formula	symmetry	case	theory	bulk modulus [GPa]	experiment
potassium azide	R-3m	-	DFT-PBEsol	18	KN3 (I4/mcm): bulk modulus = 18.6 GPa
Nb2MoB6	R-3m	-	PET-OMAD-S (machine-learned potential)	256	-
lithium hydride	Fm-3m	-	DFT (LDA)	41	bulk modulus = 33.7 GPa
SrAlGeH	P3m1	-	PET-OMAD-S (machine-learned potential)	50	-
ordered Sc0.5Ga0.5N	R-3m	-	DFT-PBEsol	219	-
rock-salt LaS	Fm-3m	-	DFT-PBE	83	bulk modulus = 83 GPa (fcc)
rock-salt barium telluride	Fm-3m	under 1 GPa	DFT-PBEsol	37	BaTe (NaCl type, Fm-3m) at ambient pressure: bulk modulus = 30.5 GPa (mean cation polyhedral modulus, equals crystal's by symmetry)
Li2AuGa	F-43m	-	PET-OMAD-S (machine-learned potential)	67	-